First-principles data

ordered Sr0.25Ca0.75SnO3 (Pm), aluminum substituting for tin (Al_Sn) (site 2 of 2), 1 out of 8; DFT-HSE06; calculated largest energy gap near the Fermi level 2.691 eV; calculated electronic gap between occupied and empty levels 1.405 eV; total spin magnetic moment of the cell 1 μB; max. atomic spin moment ms 0.474 μB
ordered Cd0.5Hg0.25Zn0.25Te (Pmm2), selenium substituting for tellurium (Se_Te) (next to 2 Cd, 1 Hg and 1 Zn), 1 out of 16; DFT-HSE06; calculated largest energy gap near the Fermi level 1.177 eV; calculated electronic gap between occupied and empty levels 1.177 eV
C4N4PtZn (P42/mcm), phosphorus substituting for carbon (P_C), 1 out of 16; DFT-r2SCAN; calculated largest energy gap near the Fermi level 2.900 eV; calculated electronic gap between occupied and empty levels 0.848 eV
Cr2MnO8Sr (P-3), vanadium substituting for chromium, 1 out of 6; r2SCAN+rVV10 (remark: not the ground state; doubtful); calculated largest energy gap near the Fermi level 0.800 eV
AlAs2Na3 (Ibam), phosphorus substituting for arsenic (P_As), 1 out of 16; optB88-vdW; calculated largest energy gap near the Fermi level 0.962 eV; calculated electronic gap between occupied and empty levels 0.962 eV
chalcopyrite As2MgSi, tin substituting for arsenic (Sn_As), 1 out of 32; DFT-HSE06; calculated largest energy gap near the Fermi level 0.925 eV; calculated electronic gap between occupied and empty levels 0.925 eV; total spin magnetic moment of the cell 1 μB; max. atomic spin moment ms 0.202 μB [lab value: undoped As2MgSi (I-42d): band gap = 1.83 eV]
Cd5Se6Zn (P1); DFT-HSE06; calculated largest energy gap near the Fermi level 1.589 eV; calculated electronic gap between occupied and empty levels 1.589 eV
BaCF2O3Zn (P63/m), boron substituting for carbon (B_C), doped with 16.7% boron; GW (G₀W₀@r2SCAN); calculated largest energy gap near the Fermi level 4.965 eV; calculated electronic gap between occupied and empty levels 2.761 eV
CdZn7S6Se2 (P1), As substituting for Se (next to 4 Zn), 1 in 4; DFT-HSE06; calculated largest energy gap near the Fermi level 1.791 eV; calculated electronic gap between occupied and empty levels 0.000 eV
Al5As5GaSb (P3m1); M06-SX; calculated largest energy gap near the Fermi level 1.095 eV; calculated electronic gap between occupied and empty levels 1.095 eV
Cu2HgSeSiTe3 (Cm), zinc substituting for mercury (Zn_Hg), 1 out of 4; HISS+SOC; calculated largest energy gap near the Fermi level 1.037 eV; calculated electronic gap between occupied and empty levels 1.037 eV
CaAl2O4 (P21/m), Br substituting for O (site 3 of 4), 1 in 16; r2SCAN+rVV10; calculated largest energy gap near the Fermi level 4.340 eV; calculated electronic gap between occupied and empty levels 0.883 eV